First-principles data

* CuSn2Sr (Cmcm): r2SCAN+rVV10 ΔEf -0.49 eV/atom
* Ta8Ti (I4/mmm): DFT (r2SCAN) density 15.38 g/cm3, E_compound − E_competing phases 38 meV atom⁻¹, energy of cohesion 7.56 eV/atom, total DOS at the Fermi energy 1.42 per eV per atom
* Au3K2 (Immm): DFT (r2SCAN) shear modulus G 17 GPa, Young's modulus of elasticity 44 GPa
* Ca4In2N (I4_1/amd), (101) slab: DFT (r2SCAN) specific surface energy 0.80 J/m2
* CoSi2Tm (Cmcm): DFT (r2SCAN) V/N 15.6 Å^3/atom
* delafossite LuAgO2 (R-3m): DFT (r2SCAN) ΔEf -2.46 eV/atom
* F5OSSm3 (Pm): hybrid DFT (HSE06) (remark: 4f levels left out) calculated Eg 4.70 eV
* Mn2Fe3Ge (P63/mmc): DFT (r2SCAN) V/N 13.2 Å^3/atom
* Bi2Na4O5 (P-1), (01-1) slab: DFT (r2SCAN) specific surface energy 0.34 J/m2
* GaIrNb6 (Pm-3), (111) slab: DFT (r2SCAN) work function φ 3.87 eV
* Pd5SiTi (P4/mmm), (112) slab: DFT (r2SCAN) (remark: on (112), O next to Ti, H to Pd) DFT-r2SCAN energy of side-by-side H2O dissociation products -1.88 eV
* Ba2GeN (Pnma): DFT (r2SCAN) ΔEf -0.69 eV/atom
* olivine-type Mg2S4Sn, (121) slab: DFT (r2SCAN) specific surface energy 0.53 J/m2
* O5SnSr3 (I4/mcm): hybrid DFT (HSE06) calculated direct gap Eg^dir 2.69 eV
* ordered Mg0.5Zn0.5Se (P-4m2), Na(Mg): the study of a defect (r2SCAN+rVV10, against HSE06's band edges, with one trapped carrier's self-interaction removed) defect formation energy (DFE) with EF at the center of the band gap, under defect-favoring growth conditions 0.54 eV
* Cd7Mg8Se12SrTe4 (P1), (-121) slab: DFT (r2SCAN) specific surface energy 0.39 J/m2
* Dy8In4Si7 (Amm2), without spin polarization: DFT (r2SCAN) ΔEf -0.74 eV/atom
* CaO3 (Aea2): DFT (r2SCAN) bulk elastic modulus 81 GPa
* AgRhS2 (R3m): r2SCAN+D4 shear modulus G 32 GPa, Young's modulus of elasticity 87 GPa
* B10CaLa2O19 (C2): hybrid DFT (HSE06) calculated direct gap Eg^dir 7.62 eV [experiment: band gap = 8.3 eV]
* CsSb2F7 (C2/c): DFT (r2SCAN) V/N 18.3 Å^3/atom [experiment: volume = 18.57 Å³/atom (diffraction)]
* Al2Fe3Nb (C2/m): DFT (r2SCAN) net spin moment 0.00 μB per atom
* CaO4V2 (P2_1/c), Vac(V)^×: r2SCAN+U ΔM_tot per vacancy 1 μ_B
* S4Te2Zr3 (P3m1): hybrid DFT (HSE06) V/N 28.3 Å^3/atom